DFT results

CaCu5-type LaNi5 (P6/mmm) by B3LYP => a-axis lattice constant 4.996 Å, cell length c 4.155 Å [measured: a = 5.013, c = 3.987 Å (diffraction)]
orthopyroxene GeMnO₃ by RPBE => cell volume per atom 13.4 Å^3/atom [measured: volume = 12.07 Å³/atom (diffraction)]